Computed values

Q: What does LDA (VWN) give for Ba2SrCaS4 in P2/m (ε_[100] = +1.5%, uniaxial)?
A: The calculated E_gap is 1.98 eV.

As measured, unstrained Ta2Ni (I4/mcm) has a = 6.216, c = 4.872 Å (diffraction).
Task: estimate the r2SCAN meta-GGA result for CuAl2-type Ta2Ni (under biaxial strain of -1.5% in the (001) plane).
Answer: unit-cell edge length a 6.096 Å, unit cell dimension c 4.892 Å, crystallographic density Dx 15.37 g/cm³, average nearest-neighbour interatomic distance 2.548 Å, shortest Ni–neighbor distance in the first coordination shell 2.446 Å and longest Ni–X distance (X = first-shell neighbor) 2.599 Å

Q: What does PET-OMat-S (machine-learned potential) give for Cd3SnTe4 in I-42m (remark: doubtful: the cell is unstable against strain in DFT)?
A: The shear modulus (VRH average) is 6.41 GPa, the VRH Young's modulus is 18.01 GPa, the c11 is 40.37 GPa, the c12 is 28.25 GPa, the c13 is 27.36 GPa and the c33 is 40.70 GPa.

Task: estimate the GLLB-SC result for MgHgSe2 in I-42d (ε_[001] = -1%, uniaxial).
Answer: calculated smallest direct gap 1.842 eV

Q: What does DFT (PBEsol) give for Cd3Hg3Se2Te4 in Cm (+2.4% uniaxial deformation along [010], cell otherwise fixed)?
A: The ΔE vs. the undeformed cell is 3.583 meV per atom and the σ (uniaxial, tension positive) is 1.444 GPa.

Q: What does BEEF-vdW give for SrCu2GeP in I4mm?
A: The electronic density of states near the Fermi level (within about 0.2 eV) is 0.244 states/eV per atom.

Q: What does DFT (PBEsol) give for HfZr3Pd8 in Immm?
A: The calculated E_gap is 0.00 eV.

In experiments on unstrained VSb2 (I4/mcm), the volume is 20.18 Å³/atom (293 K, diffraction).
Task: estimate the DFT (PBEsol) result for VSb2 in I4/mcm (-1% biaxial strain in the (110) plane).
Answer: atomic volume 19.2 Å3/atom

Task: estimate the r2SCAN meta-GGA result for BaZnGa2Ge in I-4m2.
Answer: phonon-limited basal-plane resistivity at 300 K 36.64 μΩ cm, c-axis ρe-ph at 300 K 89.38 μΩ cm, λ 0.629 and mean free path of electrons at 300 K 5.156 nm

Task: estimate the PET-MAD-S 1.6 (machine-learned potential) result for NbV3W2 in P3m1.
Answer: transverse acoustic velocity vT in polycrystalline form 2.144 km s⁻¹ and Debye temperature from elastic wave velocities 290.2 K

Task: estimate the N12 result for K2Ag2SeTe in P-6m2 (remark: without LO-TO splitting).
Answer: top zone-centre optical mode 158 1/cm

Q: What does DFT-LDA give for Mg2Ge2AsP3 in C2?
A: The formation energy is -0.26 eV/atom.